Simulation summary

Crystal  Space group  Case  observed  Functional  Remark  Result
(100)-oriented Tl₅BiTe₄ surface  C2/m, No. 12  9.6-Å-thick slab  -  HISS  -  ionization energy 4.10 eV
Mg₅In  Amm2, No. 38  -  -  GGA-PBEsol  -  volume 22.5 A^3/atom
YRhPtSi₂  P4/nmm, No. 129  v_Y⁰, simulation box of 40 atoms  -  WC  -  electronic density of states near the Fermi level (within about 0.4 eV) 0.355 states/eV per atom
W2AgCuAl8  P312  neutral W vacancy (next to 9 Al and 3 Cu), 36-atom cell  -  r²SCAN  -  mean outward relaxation of the nearest neighbours around the defect 0.038 angstrom; largest atomic shift in the host crystal 0.154 angstrom
Cu₂InBS₄  I4̄, No. 82  Sb_S, 1 of 20 replaced  -  r²SCAN  -  cell spin magnetic moment 1 μB; largest atomic spin magnetic moment 0.128 μB
(110)-oriented TaW₂Mo₈ surface  C2/m, No. 12  4.1-Å-thick slab  -  GGA-PBEsol  -  surface energy σ 3.40 J/m2
(101̄0)-oriented TaIrRh surface  P6₃/mmc, No. 194  11.4-Å-thick slab  -  rMS-RPBEl  doubtful: it includes the strain energy of another functional's geometry  surface energy σ 2.47 J/m2
ikunolite (Bi₄S₃)  -  P_S (6-fold site), 1 of 12 replaced  -  rVV10  -  electronic density of states near the Fermi level (within about 0.4 eV) 0.204 states/eV per atom
Be₂HgZn₃S₆  C2, No. 5  -  -  GGA-PBEsol  -  formation energy from the elements -0.78 eV atom⁻¹
CdSnPSb  I2₁2₁2₁, No. 24  -  -  HSE  -  calculated widest DOS gap near the Fermi level EF 0.368 eV; calculated occupied-unoccupied gap 0.368 eV
CdGeO3  C2/c  (001) surface, 5.3 Å film  -  HSE  -  calculated lowest direct bandgap 2.963 eV
Ba2NiO4  I4/mmm  (001) surface, 6.4 Å film  -  r²SCAN  -  WF 3.10 eV
(101)-oriented BaY₄In₅ surface  P4/mmm, No. 123  11.1-Å-thick slab  -  r²SCAN  -  WF 3.26 eV
(110)-oriented MnFe₂Ni₃ surface  Amm2, No. 38  7.4-Å-thick slab  -  HSE  -  electronic density of states near the Fermi level (within about 0.2 eV) 0.251 states/eV per atom; DOS spin polarization near EF 6.53 %; largest atomic spin magnetic moment 4.096 μB
SbGaSe₂Te  Pm, No. 6  sheet, layer number N = 1  -  r2SCAN+D3(BJ)  doubtful  ionization energy 5.75 eV
Ta  P6₃/mmc, No. 194  Zr_Ta (16-fold site), 1 of 36 replaced  -  GGA-PBEsol  -  electronic density of states near the Fermi level (within about 0.4 eV) 0.793 states/eV per atom
ScAgGe  P-62m  -  -  r2SCAN+SOC  -  formation energy from the elements -0.62 eV atom⁻¹
(100)-oriented stannite Ag₂CdGeSe₄ surface  -  5.9-Å-thick slab  -  r²SCAN  -  calculated band gap Eg 1.41 eV
SrCdAsI  R3̄m, No. 166  -  -  r2SCAN+D3(BJ)  -  formation energy from the elements -1.31 eV atom⁻¹
CaMgAu₄In₂  C2/m, No. 12  -  -  r²SCAN  -  volume 20.4 A^3/atom
Cu₂InAlS₄  I4̄2m, No. 121  -  -  HSE  -  calculated lowest direct bandgap 1.794 eV
YGaGe  P3m1, No. 156  -  -  r2SCAN-L  -  electronic density of states near the Fermi level (within about 0.4 eV) 0.190 states/eV per atom
Hf₂GaN  R3̄m, No. 166  -  -  GGA-PBEsol  -  lowest Γ-point phonon frequency excluding acoustic modes (imaginary reported as negative) 103.6 cm^-1
FeCo6Ge  P-6m2  Ga substituting for Co (site 1 of 2), 1 in 18  -  SOGGA11  -  electronic density of states near the Fermi level (within about 0.4 eV) 1.393 states/eV per atom; DOS spin polarization near EF -24.37 %; cell spin magnetic moment 26.17 μB; largest atomic spin magnetic moment 2.270 μB
Mo₃Te₄  R3̄, No. 148  -  -  r²SCAN  doubtful  calculated occupied-unoccupied gap 0.080 eV
TiPd₇Cu₄  P3̄m1, No. 164  -  -  r2SCAN+SOC  doubtful: it includes the strain energy of another functional's geometry  formation energy from the elements -0.23 eV atom⁻¹
Mn₂CoGe  F4̄3m, No. 216  Au_Co, 1 of 8 replaced  -  r²SCAN  doubtful: the cells may be in different spin or electronic states, so their differences needn't come from the stated change  lattice constant a 5.964 angstrom; mean dopant–neighbour distance over the 8 closest atoms 2.756 angstrom; lattice volume change on a per-atom basis 0.831 %
(010)-oriented MgHgZnS₃ surface  Imm2, No. 44  6.0-Å-thick slab  -  GGA-PBEsol  -  calculated lowest direct bandgap 1.636 eV
rhombohedral Bi₂Te₃  R3̄m, No. 166  Ge_Bi, 1 of 14 replaced  undoped Bi2Te3 (rhombohedral tetradymite, R-3m): band gap 0.17 eV  rVV10  -  calculated widest DOS gap near the Fermi level EF 0.270 eV; calculated occupied-unoccupied gap 0.000 eV
YScPt  P31m, No. 157  -  -  optB88-vdW  -  electronic density of states near the Fermi level (within about 0.4 eV) 1.008 states/eV per atom
(001)-oriented Y₅GeTe₄ surface  I4/m, No. 87  6.0-Å-thick slab  -  r²SCAN  -  WF 3.27 eV
RbCaBrI₂  P2₁/m, No. 11  Se_Br, 1 of 6 replaced  -  HSE  -  calculated widest DOS gap near the Fermi level EF 2.525 eV; calculated occupied-unoccupied gap 1.618 eV; cell spin magnetic moment 1 μB